DFT results

r2SCAN predicts that AuSbSe (C2/m) (using the AuSbTe cell parameters) has a D(E) averaged from about 0.2 eV below to about 0.2 eV above E_F of 0.180 states/eV per atom.

r2SCAN predicts that Cs2K2ZnBi2 (R-3m) has a Hill shear modulus of 5.76 GPa, a Hill-averaged Young's modulus of 14.68 GPa, a C11 of 19.73 GPa, a C12 of 7.54 GPa and a C13 of 3.60 GPa.

PET-OMat-S (machine-learned potential) predicts that Hf2Rh6C (Fm-3m) has a Hill shear modulus of 105.0 GPa, a Hill-averaged Young's modulus of 272.9 GPa, a C11 of 337.2 GPa, a C12 of 170.5 GPa, a C44 of 122.6 GPa and a Poisson's ratio (Voigt–Reuss–Hill average) of 0.299.

r2SCAN predicts that Sc4Sb2SiP (P-3m1) has a C33 of 132.8 GPa, a C44 of 66.93 GPa, a Poisson's ratio (Voigt–Reuss–Hill average) of 0.301, an aggregate compressional wave velocity V_P of 5.329 km/s, a polycrystalline shear wave velocity of 2.843 km/s and a Θ_D (elastic) of 335.2 K.

SevenNet-0 (machine-learned potential) predicts that ScCoZn (Imma) (remark: without LO-TO splitting) has an ω_max(Γ) of 293 cm-1.

PBEsol predicts that CrV3 (P4/nmm) has a calculated electronic band gap of 0.00 eV.

PET-MAD-S 1.6+D3(BJ) (machine-learned potential) gives C6H5ClN2 (P-1) a Hill shear modulus of 7.47 GPa, a Hill-averaged Young's modulus of 19.36 GPa and a Poisson's ratio (Voigt–Reuss–Hill average) of 0.295.

rev-vdW-DF2 gives MgNb2C (R3m) a D(E) averaged from about 0.2 eV below to about 0.2 eV above E_F of 0.564 states/eV per atom and a ⟨v_F⟩ of 2.530 10⁵ m/s.

r2SCAN+rVV10 predicts that Hf4TiC5 (R-3m) (remark: doubtful: it includes the strain energy of another functional's geometry) has an E_form of -1.11 eV/atom.

rVV10 gives C4S6 (P2_1/c) ((010) in-plane biaxial strain of -3%) a hole eff. mass (directional harmonic avg.) of 1.819 m0, a strain energy E_s of 1.495 meV per atom and a mean in-plane stress (negative in compression) of -0.445 GPa.

HSE06 predicts that TiMo2Al2 (P4/mbm) has an E_form of -0.30 eV/atom.

PBEsol predicts that Na2MnF6 (C2/m) (using the Ag2MnF6 cell parameters) has a B_0 of 27 GPa.

PET-OMat-S (machine-learned potential) gives IrSiP (Pmn2_1) ((010) in-plane biaxial strain of +0.75%) a strain energy E_s of 1.713 meV per atom and a mean in-plane stress (negative in compression) of 2.288 GPa.

WC predicts that Sr2CdH6 (I4/mmm) has a cell volume per atom of 12.4 Å³ per atom.

HSE06 gives Ga2Te5 (I4/m) ([100] axis strained uniaxially by +3%) (remark: doubtful) a hole eff. mass (directional harmonic avg.) of 0.422 m0.

r2SCAN+rVV10 gives Li14MnCuO9 (P3) ((0001) in-plane biaxial strain of +3%) (remark: doubtful: the cells may be in different spin or electronic states, so their differences needn't come from the stated change) a magnetization M of 0.22 μB per atom.

WC gives Pd5Au (P4/mmm) a D(E) averaged from about 0.2 eV below to about 0.2 eV above E_F of 1.765 states/eV per atom.

r2SCAN predicts that Ni6Ga2Cd (C2/m) has an E_form of -0.06 eV/atom.

r2SCAN+rVV10 predicts that Ta2WVTe8 (P3m1) ((0001) in-plane biaxial strain of -0.8%) (remark: doubtful) has a magnetization M of 0.08 μB per atom.

LDA gives SrIn2SnO6 (R-3) a calculated smallest valence-to-conduction band gap at the same k-point of 2.281 eV.

HSE06 gives Zr4Ti4CdAg3 (I4mm) a D(E) averaged from about 0.4 eV below to about 0.4 eV above E_F of 0.503 states/eV per atom.

rVV10 gives C6H10O3 (P3_2) a lowest optical phonon frequency at Γ (imaginary shown as negative) of 34.97 cm-1.

PBEsol gives CrFe2Al (P4/mmm) a lowest optical phonon frequency at Γ (imaginary shown as negative) of 226.5 cm-1.

rMS-RPBEl predicts that HfZr4Zn (P4/mmm) has a cell volume per atom of 21.6 Å³ per atom.

HSE06 predicts that wurtzite GaP (+3.38% shear deformation between [1-100] and [11-20]) has an electron effective mass of 0.32 m0. In experiments on unstrained GaP (F-43m), the electron mass is 0.35 m_e (298 K).

r2SCAN+D3(BJ) predicts that C18H12N2O2 (C2) (remark: without LO-TO splitting) has an ω_max(Γ) of 3240 cm-1.

r2SCAN predicts that rutile HfO2 has a calculated smallest valence-to-conduction band gap at the same k-point of 4.527 eV. Experiment gives HfO2 (monoclinic, P21/c) a smallest direct gap of 5.61 eV (powder, 300 K, diffuse reflectance).

r2SCAN gives KMgBiI6 (P312) ((0001) in-plane biaxial strain of +1%) an electron effective mass of 1.08 m0.

rMS-RPBEl gives NbAl2Co (I4/mmm) (in the ferromagnetic phase) a D(E) averaged from about 0.4 eV below to about 0.4 eV above E_F of 0.930 states/eV per atom, a spin polarisation of the electronic states near the Fermi level of -4.75 % and a largest local magnetic moment (spin contribution) of 1.083 μB.

PET-OMAD-S (machine-learned potential) predicts that MgHfZnCd (Cm) has an E_form of -0.10 eV/atom.

HSEsol predicts that rock-salt VN (Fm-3m) (at 12 GPa) has a D(E) averaged from about 0.2 eV below to about 0.2 eV above E_F of 0.591 states/eV per atom and a ⟨v_F⟩ of 6.343 10⁵ m/s.

r2SCAN predicts that SnGe4S3Te2 (R3m) ((0001) biaxial strain, ε_∥ = +2.4%, ε_⊥ = 0) has a calculated electronic band gap of 0.70 eV.